Simulation summary

formula; space group; system; experiment; method; remark; result
SiO2; P2_1/c; -3% equibiaxial strain in (001); -; GGA-PBEsol; -; "energy difference ΔE with respect to the unstrained lattice 3.160 meV atom⁻¹; half-trace of the in-plane stress tensor (compression negative) -1.185 GPa"
P2OS2; C2/m; -; -; r²SCAN+D3(BJ); -; heat of formation -0.45 eV atom⁻¹
C6H14O5; C2; at 1.5 GPa; -; rVV10; doubtful; directional harmonic mean hole mass ⟨1/mh*⟩⁻¹ 2.341 m₀
CuGa4AlTe8; P-42m; +3% uniaxial strain along [001]; -; Hartree-Fock; -; median photon energy hν for optical transitions 10.20 eV
TiCrSiC3; P3m1; lattice parameters set to WTiSiC3 values; -; PBEsol+SOC; -; magnetic moment 0.32 μ_B/atom
InCo2Ni2Pd; P3m1; -; -; SevenNet-l3i5 (machine-learned potential); without LO-TO splitting; highest optical phonon frequency at Γ 242 cm-1
MgCdSi2As4; I-4; -; -; HSE; -; lowest zone-centre optic mode frequency (negative when imaginary) 65.64 cm-1
PbGe3O8; C2/m; ε_[010] = -1.6%, uniaxial; -; r²SCAN; -; "directional harmonic mean hole mass ⟨1/mh*⟩⁻¹ 1.451 m₀; energy difference ΔE with respect to the unstrained lattice 3.158 meV atom⁻¹; tension-positive uniaxial stress -5.963 GPa"
ZnGaInO4; R3m; +1.5% equibiaxial strain in (11-20); -; GGA-PBEsol; -; "energy difference ΔE with respect to the unstrained lattice 3.727 meV atom⁻¹; half-trace of the in-plane stress tensor (compression negative) 3.667 GPa"
L12 Cu3Au; Pm-3m; -; bulk modulus = 152 GPa; GGA-PBEsol; -; bulk modulus B0 168 GPa
MnFe2PdPt2; P4mm; on the lattice of MnFe2PdNi2; -; HSE; doubtful: it relaxed to a cell whose proportions differ from the given one's by over 8%; magnetic moment 2.02 μ_B/atom
NiTi2HfSi4; Pm; -; -; r²SCAN; -; average DOS within approximately ±0.2 eV of the Fermi level 0.505 states/eV per atom